formula  symmetry  system  functional  remark  result  observed
F<sub>6</sub>Li<sub>2</sub>Mn  No. 136  -  HSE03  -  magnetic moment 0.33 μB/atom  -
OSn  No. 31  -2% equibiaxial strain in (010)  rVV10  without LO-TO splitting  highest zone-center phonon 455 cm-1  -
Li8S3O  Pm-3m  +2.25% biaxial strain in the (001) plane, other dimensions held  r2SCAN meta-GGA  -  electron effective mass 0.47 m_e  -
Ca2RuSnO6  P4/mmm  -  DFT (PBE)  -  volume 12.8 Å³/atom  -
ScTaVZr  No. 25  +2.25% biaxial strain parallel to (001), zero out-of-plane strain  PW91  -  density of states within about 0.2 eV of the Fermi level 1.132 states/eV per atom; mean Fermi velocity 2.984 10⁵ m/s  -
Cd<sub>2</sub>HgS<sub>4</sub>Zn  No. 156  -1.6% equibiaxial strain in (0001)  PET-OMAD-S (machine-learned potential)  -  volume 23.0 Å³/atom  -
Fe<sub>8</sub>Hf<sub>3</sub>W  No. 156  -  PET-OMat-S (machine-learned potential)  -  lowest optical phonon at the zone centre (negative if imaginary) 59.85 cm⁻¹  -
CuO<sub>3</sub>Sr<sub>2</sub>  No. 71  -  DFT (PBEsol)  -  density 5.559 g/cm³; mean distance to the nearest neighbour 2.123 Å; lattice constant a 3.495 Å; lattice constant b 3.914 Å; lattice constant c 12.52 Å; mean distance from the Sr site to its 7 nearest neighbours 2.580 Å  a = 12.72, b = 3.904, c = 3.496 Å (orthorhombic chain cuprate, powder X-ray diffraction, on the paper's own axes)
HfN<sub>3</sub>Zr<sub>2</sub>  No. 164  -  MACE-MPA-0 (machine-learned potential)  -  formation energy -1.78 eV/atom  -
AgCs<sub>2</sub>S<sub>4</sub>Ta  No. 70  [100] axis strained by +3%, remaining dimensions unchanged  PET-OMAD-S (machine-learned potential)  -  energy relative to the unstrained cell 4.966 meV/atom; uniaxial stress, positive in tension 1.635 GPa  -
cubic LaO<sub>3</sub>Sc  -  -  DFT (PBEsol)  -  formation energy -3.44 eV/atom  -
Mg<sub>4</sub>S<sub>2</sub>SeTe  No. 160  -  PET-OMAD-S (machine-learned potential)  without LO-TO splitting  highest zone-center phonon 365 cm-1  -
K3NaSe2O6  P-3  -  MS2  -  formation energy -1.57 eV/atom  -
tetragonal Cl<sub>6</sub>K<sub>2</sub>Sn  -  -  DFT (PBE)  -  volume 30.2 Å³/atom  volume = 27.61 Å³/atom (diffraction)
GaIn<sub>3</sub>O<sub>6</sub>  No. 146  -  DFT (PBE)  -  electron effective mass 0.16 m_e  -
Al<sub>5</sub>N<sub>6</sub>Sc  No. 146  -  DFT (PBEsol)  -  shear modulus (Hill average) 94.94 GPa; Young's modulus (Hill average) 243.5 GPa; elastic constant C11 334.6 GPa; elastic constant C12 149.2 GPa; elastic constant C13 122.3 GPa  -